{"compound": "ordered Ge₀.₃Si₀.₇", "space_group": "#44", "system": "biaxially strained by -1.5% in the (001) plane", "method": "revTPSS", "calculated min. direct gap [eV]": 0.793}
{"compound": "Sn₅Te₄", "space_group": "#139", "method": "r2SCAN", "theoretical density [g/cc]": 5.813, "avg. NN distance r_NN [Å]": 3.137, "unit-cell parameter a [Å]": 12.58, "c-axis length [Å]": 3.988, "Sn-site bond distance averaged over the first neighbor shell [Å]": 3.340}
{"compound": "Sb₂FeGaO₆", "space_group": "#146", "system": "biaxially strained by -3% in the (0001) plane", "method": "PBE", "ε_zz (z normal to the (0001) plane) [%]": 0.414}
{"compound": "WReSe₄", "space_group": "#8", "system": "biaxially strained by -0.8% in the (100) plane", "method": "PBE+D3(BJ)", "cell volume per atom [Å^3/atom]": 19}
{"compound": "Li4CoZnIn2", "space_group": "R3m", "system": "-0.8% biaxial strain in the (10-10) plane", "method": "CHGNet 0.3.0 (machine-learned potential)", "E(ε) − E(0) [meV per atom]": 0.311, "average in-plane normal stress (+ tensile, − compressive) [GPa]": -0.415}
{"compound": "hexagonal rhenium diboride", "space_group": "#194", "system": "+2% [11̄00] uniaxial strain", "observed": "unstrained ReB2 (P63/mmc): density = 12.7 g/cm³; unstrained ReB2 (hexagonal, P63/mmc): a = 2.9, c = 7.478 Å (powder)", "method": "PBEsol", "unit-cell parameter a [Å]": 2.936, "c-axis length [Å]": 7.449, "theoretical density [g/cc]": 12.57, "avg. NN distance r_NN [Å]": 1.960, "minimum first-shell distance around Re [Å]": 2.223, "longest Re–X distance (X = first-shell neighbor) [Å]": 2.265}
{"compound": "FePtNi₂", "space_group": "#25", "system": "biaxially strained by -3% in the (001) plane", "method": "PBE", "cell volume per atom [Å^3/atom]": 12}
{"compound": "ordered In₀.₇₅Ga₀.₂₅P", "space_group": "#47", "method": "r2SCAN", "mean density of states in a window of roughly ±0.2 eV centred on E_F [states/eV per atom]": 0.338}
{"compound": "SrAl2TiO6", "space_group": "I-42m", "method": "PBEsol", "direction-averaged hole mass m_h (harmonic mean) [m_e]": 1.004}
{"compound": "copper(I) selenide (Cu₂Se)", "space_group": "#224", "observed": "Cu2Se (phase not stated): hole mass = 0.5 m_e (300 K, approximate)", "method": "PBE", "remark": "doubtful", "direction-averaged hole mass m_h (harmonic mean) [m_e]": 0.834}
{"compound": "A15 niobium-tin", "method": "r2SCAN", "mean density of states in a window of roughly ±0.2 eV centred on E_F [states/eV per atom]": 1.387}
{"compound": "ZrSnS4", "system": "sheet", "method": "LDA", "E_vac − E_VBM [eV]": 6.6}
{"compound": "akimotoite (MgSiO3)", "space_group": "R-3", "observed": "volume = 8.75 Å³/atom (diffraction)", "method": "LDA", "cell volume per atom [Å^3/atom]": 9}
{"compound": "ordered CuCl₀.₅I₀.₅", "space_group": "#166", "method": "GFN1-xTB (tight binding)", "K_0 [GPa]": 74}
{"compound": "Cr₂VWMn₄", "space_group": "#166", "system": "biaxially strained by +2.25% in the (0001) plane", "method": "revPBE", "mean density of states in a window of roughly ±0.2 eV centred on E_F [states/eV per atom]": 1.365}
{"compound": "ordered ZnGa₀.₅Al₁.₅O₄", "space_group": "#8", "method": "LDA", "remark": "doubtful: it includes the strain energy of another functional's geometry", "formation energy from the elements [eV per atom]": -2.7}